First-principles data

At the DFT (PBEsol) level, Sr2AsBr (space group R-3m) (lattice fixed to that of Sr2AsCl) shows a conduction-band effective mass of 0.37 mₑ.
According to r2SCAN meta-GGA, Sc4InAl2N7 (space group R-3m) (at 4.5 GPa) has a calculated Eg^dir of 1.956 eV.
At the DFT (PBEsol) level, Ba2PbZr3O9 (space group C2) (ε_biax = +3.6% in the (100) plane) shows an atomic volume of 15.3 Å³/atom.
According to HSE06 hybrid DFT, Ca2AsN3 (space group Cmc21) has an atomic volume of 15.1 Å³/atom.
According to r2SCAN+D3(BJ), Mo3S3Se2Te (space group Cm) (remark: doubtful) has a conduction-band effective mass of 0.65 mₑ.
According to vdW-DF-C09, Ba2ZnO3 (space group P-3m1) (remark: doubtful: the cell is unstable against strain in DFT) has a C11 of 35.97 GPa, a C12 of 163.8 GPa, a C13 of 67.18 GPa, a C33 of 158.0 GPa and a C44 of 32.08 GPa.
At the rev-vdW-DF2 level, VMo2PtSe8 (space group P2/m) shows a ΔEf of -0.42 eV atom⁻¹.
According to vdW-DF2, MnZn7 (space group R-3m) has a net spin moment of 0.00 μB per atom.
According to MACE-MPA-0 (machine-learned potential), Al8As7Sb (space group I-42m) has a Hill shear modulus of 33.19 GPa, a polycrystalline Young's modulus (Hill) of 87.18 GPa, a C11 of 104.3 GPa, a C12 of 64.23 GPa, a C13 of 64.55 GPa and a C33 of 105.9 GPa.
At the PET-OMat-S (machine-learned potential) level, Pt5Si (space group P-62m) shows a ΔEf of -0.13 eV atom⁻¹.
According to r2SCAN+D3(BJ)-ATM, C18H10I2O2S2 (space group P21/c) has a ΔEf of -0.11 eV atom⁻¹.
At the SG4 level, GaAl4P2As3 (space group I-4m2) (remark: without LO-TO splitting) shows a highest-frequency Γ mode without LO–TO splitting of 429 cm⁻¹.
According to DFT (PBEsol), BiCN2F (space group Cmcm) has a minimum optical phonon frequency ω_min at the Γ point (imaginary modes negative) of 39.54 cm⁻¹, an average electronic part of the relative permittivity of 6.829 and a directionally averaged long-wavelength refractive index of 2.613.
At the SevenNet-0 (machine-learned potential) level, CdHgO2 (space group I-42d) shows an atomic volume of 17.7 Å³/atom. In the lab, CdHgO2 (C2/m) shows a volume of 15.04 Å³/atom (diffraction).
At the HSE12s level, UPdSb2 (space group P4/nmm) (ε_biax = +2% in the (001) plane) shows a density of states within about 0.4 eV of the Fermi energy of 0.386 states/eV per atom and a largest local spin magnetic moment μ_spin of 2.024 Bohr magnetons.
At the SOGGA level, LiCoSi2O6 (space group R3) shows a ΔEf of -2.22 eV atom⁻¹.
At the PET-OMat-S (machine-learned potential) level, Si13C (space group I-4m2) shows a minimum optical phonon frequency ω_min at the Γ point (imaginary modes negative) of 90.15 cm⁻¹.
At the SevenNet-0 (machine-learned potential) level, Ta2Ru4NiRh (space group P4/mmm) shows a ΔEf of -0.26 eV atom⁻¹.
At the DFT (PBEsol) level, Mg6TiO8 (space group Fm-3m) (+2% uniaxial strain along [001], other dimensions held) shows a minimum optical phonon frequency ω_min at the Γ point (imaginary modes negative) of 175.3 cm⁻¹.
At the PET-OMat-S (machine-learned potential) level, Ti2Pt3Rh3 (space group R-3m) (remark: without LO-TO splitting) shows a highest-frequency Γ mode without LO–TO splitting of 245 cm⁻¹.
According to MN15-L, W2Ta3Ni (space group P4/mmm) has a density of states within about 0.2 eV of the Fermi energy of 0.892 states/eV per atom.
According to MACE-MPA-0 (machine-learned potential), TlPtBiO6 (space group P312) has a minimum optical phonon frequency ω_min at the Γ point (imaginary modes negative) of 60.47 cm⁻¹.
According to r2SCAN meta-GGA, Ba4CuAgAu2O8 (space group I4/mmm) (at 5 GPa) has a unit-cell parameter a of 5.457 Å, a lattice constant c of 17.78 Å, a crystallographic density Dx of 7.793 g/cm^3, an average nearest-neighbour interatomic distance of 2.134 Å, a shortest Au nearest-neighbour distance of 1.969 Å and a largest Au–ligand distance in the first coordination shell of 1.969 Å.
At the PET-OMat-S (machine-learned potential) level, NbRu2RhAl2 (space group P4mm) shows a minimum optical phonon frequency ω_min at the Γ point (imaginary modes negative) of 105.5 cm⁻¹.